Computed values

According to DFT (PBEsol), cadmium nitride (CdN6) in No. 5 (remark: doubtful: two programs disagree under PBEsol) has a mean atomic volume of 14.6 Å³/atom.
According to DFT (PBEsol), CdZn2S3 in Cc (at 2 GPa) has a wavenumber of the lowest-lying optical phonon at the Brillouin zone centre (negative if imaginary) of 51.26 cm^-1, a one-third of the trace of the high-frequency dielectric tensor of 6.206 and a n_avg (long-wavelength limit, mean over directions) of 2.491.
At the TPSS level, SiC in C2/m (-3.6% uniaxial strain along [100], other dimensions held) shows an energy relative to the unstrained structure of 19.70 meV/atom and a σ_uniaxial (tensile > 0) of -16.30 GPa.
At the HSE06 hybrid DFT level, Al2CS in No. 115 shows a calculated band gap Eg of 1.20 eV.
When unstrained Ag (Fm-3m) is measured, the band gap is 0 eV (a metal, no gap). According to DFT-LDA, hcp Ag (under +2.25% shear between [11-20] and [0001]) has a calculated band gap Eg of 0.00 eV.
According to r2SCAN meta-GGA, the Mg-Sc-Zn compound Mg2ScZn in No. 99 has a mean atomic volume of 20.4 Å³/atom.
At the r2SCAN meta-GGA level, KICl in No. 8 (remark: doubtful) shows a hole conductivity effective mass (directional harmonic mean) of 1.400 m_e.
At the HSE06 hybrid DFT level, Sn2Si3Ge3 in Pm (-1% uniaxial strain along [001]) shows a calculated band gap Eg of 0.63 eV.
According to DFT (PBEsol), the Fe-Sn-Pb compound Fe2SnPb in No. 44 has a mean atomic volume of 18.1 Å³/atom.
According to HSE06 hybrid DFT, L10 FeNi in No. 123 (remark: doubtful: it relaxed to a cell whose proportions differ from the given one's by over 8%; without LO-TO splitting) has a highest Γ-point phonon frequency of 256 cm^-1.
At the HSE06 hybrid DFT level, gold tin arsenide (AuSnAs) in No. 156 shows a mean atomic volume of 21.7 Å³/atom.
At the GFN1-xTB (tight binding) level, tin silicide (SnSi3) in No. 115 (pressurized to 1 GPa) shows a mean atomic volume of 23.8 Å³/atom.
Experimentally, unstrained Ti (P63/mmc) has a volume of 17.66 Å³/atom (diffraction). At the DFT-LDA level, α-Ti (uniaxially strained by -0.5% along [11-20]) shows a mean atomic volume of 16.2 Å³/atom.
According to r2SCAN meta-GGA, Ga2MgSiN4 in No. 121 (-3% equibiaxial strain in (001)) has a wavenumber of the lowest-lying optical phonon at the Brillouin zone centre (negative if imaginary) of 212.7 cm^-1, an orientation-averaged phonon thermal conductivity at 300 K of 100.7 W/m·K, a κph(300 K) perpendicular to the c axis of 102.7 W/m·K, a κph ∥ c at 300 K of 96.71 W/m·K and an average lattice thermal conductivity of the isotopically pure crystal at 300 K of 108.9 W/m·K.
According to PET-MAD-S 1.6 (machine-learned potential), potassium mercury tin selenide (K2HgSnSe4) in No. 121 (+3% equibiaxial strain in (001)) has an energy relative to the unstrained structure of 6.962 meV/atom and an average in-plane normal stress (+ tensile, − compressive) of 1.229 GPa.
At the HSE06 hybrid DFT level, TaSr2NO3 in No. 63 (-1.2% equibiaxial strain in (010)) shows a calculated smallest direct gap of 1.922 eV.
At the r2SCAN meta-GGA level, MgGaAsO in Pca21 shows a ΔHf of -1.41 eV/atom.
Experiment gives PbO2 (P42/mnm) a volume of 13.88 Å³/atom (diffraction). At the r2SCAN meta-GGA level, beta-PbO2 in No. 136 shows a mean atomic volume of 14.1 Å³/atom.
According to CHGNet 0.3.0 (machine-learned potential), iron boride (FeB) in No. 63 (under +4.5% shear between [100] and [001]) has a wavenumber of the lowest-lying optical phonon at the Brillouin zone centre (negative if imaginary) of 146.1 cm^-1.
At the HSE06 hybrid DFT level, ThCs2Cl4IBr in No. 8 shows a calculated band gap Eg of 5.34 eV.
According to SevenNet-0 (machine-learned potential), LaHSe2 in P21/m has a mean atomic volume of 25.0 Å³/atom.
At the BLYP level, the Y-Zr-Rh compound Y2ZrRh3 in No. 164 (remark: doubtful: it includes the strain energy of another functional's geometry) shows a ΔHf of -0.90 eV/atom.
According to rev-vdW-DF2, the V-Nb-Mo compound VNbMo6 in No. 123 has a density of states N(E) averaged over approximately EF ± 0.2 eV of 0.517 states/eV per atom.
At the r2SCAN+D3(BJ)-ATM level, strontium tin oxide (Sr2Sn3O8) in No. 12 shows a static dielectric constant ε0 of 8.7.